Calculated properties

Calculations on lutetium on the lanthanum site in Au1 Bi2 La1 [P4/nmm] (1 in 8) with r²SCAN yield a cell length a of 4.695 Å, a c of 10.12 Å, an average distance from the dopant site to its 12 nearest neighbors of 3.326 Å and a change in average atomic volume of -1.044 %.

Calculations on MnFePd2Ni4 [Pmm2] with r²SCAN yield a cell length a of 3.646 Å, a b-axis lattice constant of 3.673 Å and a c of 7.324 Å.

With r²SCAN, we obtain for manganese on the ruthenium site in B2 Ir1 La1 Ru1 [I-4m2] (11.1% Mn) a cell length a of 3.940 Å, a c of 10.14 Å, an average distance from the dopant site to its 4 nearest neighbors of 2.041 Å and a change in average atomic volume of -0.448 %.

Calculations on antimony on the tellurium site (next to 3 Cd and 1 Zn) in Cd1 Se2 Te3 Zn4 [Cm] (1 in 9) with r²SCAN yield a cell length a of 7.322 Å, a b-axis lattice constant of 4.231 Å, a c of 17.78 Å, an average distance from the dopant site to its 4 nearest neighbors of 2.688 Å and a change in average atomic volume of -0.390 %.

Calculations on Ga substituting for Ge in K2CdGeO4 [I-4] (1 in 4) with r²SCAN yield a cell length a of 5.958 Å, a c of 7.448 Å, an average distance from the dopant site to its 4 nearest neighbors of 1.842 Å and a change in average atomic volume of -0.294 %.

With r²SCAN, we obtain for Al1 C1 Ti3 [Cmcm] a cell length a of 3.111 Å, a b-axis lattice constant of 10.83 Å and a c of 8.526 Å.

With r²SCAN, we obtain for Mg3 Ni7 Rh1 Y1 [Cm] a cell length a of 8.367 Å, a b-axis lattice constant of 4.831 Å and a c of 8.628 Å.

Calculations on antimony on the phosphorus site in In2 Ni8 P1 [P4/mmm] (1 in 4) with r²SCAN yield a cell length a of 3.713 Å, a c of 10.06 Å, an average distance from the dopant site to its 8 nearest neighbors of 2.433 Å and a change in average atomic volume of 2.491 %.

Calculations on SrZrO3 [Imma] with GGA-PBEsol yield a cell length a of 5.801 Å, a b-axis lattice constant of 8.145 Å, a c of 5.821 Å, a mass per unit volume of 5.477 g/cm3, a mean nearest-neighbour (NN) spacing of 2.170 Å and an average distance from Sr to its 5 nearest neighbors of 2.580 Å. In the lab, SrZrO3 (Pnma) shows a density of 5.48 g/cm³.

Calculations on Ga substituting for Zn in BaAg2Zn2 [I4/mmm] (1 in 10) with r²SCAN yield a cell length a of 4.803 Å, a c of 10.05 Å, an average distance from the dopant site to its 5 nearest neighbors of 2.682 Å and a change in average atomic volume of 0.188 %.

Calculations on Co1 In1 Se3 Ti1 [P21/m] with GGA-PBEsol yield a cell length a of 8.327 Å, a b-axis lattice constant of 3.553 Å and a c of 9.150 Å.

Calculations on CaNi4B [P6/mmm] with r²SCAN yield a cell length a of 4.994 Å and a c of 6.777 Å. Experiment gives it a = 5.066, c = 6.844 Å (diffraction).

Calculations on mercury on the indium site (site 2 of 3) in In2S3 (diindium trisulfide) [I41/amd] (1 in 16) with r²SCAN yield a cell length a of 7.665 Å, a c of 32.84 Å, an average distance from the dopant site to its 4 nearest neighbors of 2.543 Å and a change in average atomic volume of 0.286 %.

With r²SCAN, we obtain for Zr3Mn2Au [P4/mmm] a cell length a of 3.217 Å and a c of 10.08 Å.

Calculations on lead on the antimony site in Bi2 S3 Sb2 [R-3m] (1 in 8) with r²SCAN+D3(BJ) yield a cell length a of 4.099 Å and a change in average atomic volume of 0.381 %.

With GGA-PBEsol, we obtain for NbO (niobium(II) oxide) [Pm-3m] a cell length a of 4.191 Å. Measurements on it find a = 4.211 Å (cubic).